Simulation summary

Pd3Hf (space group Pm-3m, cubic); DFT (LDA) (remark: doubtful: it includes the strain energy of another functional's geometry); formation enthalpy -0.89 eV atom⁻¹; vs observed: Pd3Hf (P63/mmc): formation enthalpy -354 kJ/mol, or -0.917 eV per atom
Mg2VSb3 (space group Cmcm); DFT-r2SCAN (remark: doubtful: a missing or small moment may come from starting with too little spin, or none); formation enthalpy 0.00 eV atom⁻¹
CsMg4PAs2 (space group P4/mmm); OFR2; direction-averaged hole mass mh (harmonic mean) 1.080 m₀
AuCuRb2Cl2Br4 (space group I4/mmm, tetragonal); PBE0; computed minimum direct band gap 1.794 eV
Al2NiIr2Ti3Si (space group Amm2, orthorhombic); SevenNet-l3i5 (machine-learned potential); formation enthalpy -0.86 eV atom⁻¹
S (sulfur) (space group I4/mmm, tetragonal); r2SCAN+D3(BJ); stiffness matrix element C13 2.41 GPa; stiffness matrix element C33 44.78 GPa; stiffness matrix element C44 8.15 GPa; νH 0.295; vs observed: S (amorphous, glassy): Poisson's ratio 0.379 (273 K)
B11 TiAu (space group P4/nmm); DFT-PBEsol; formation enthalpy -0.47 eV atom⁻¹
SnTiSe2Te2 (space group P2/m, monoclinic); HSE06+D3(BJ); density of states within about 0.2 eV of the Fermi energy 0.238 states/eV per atom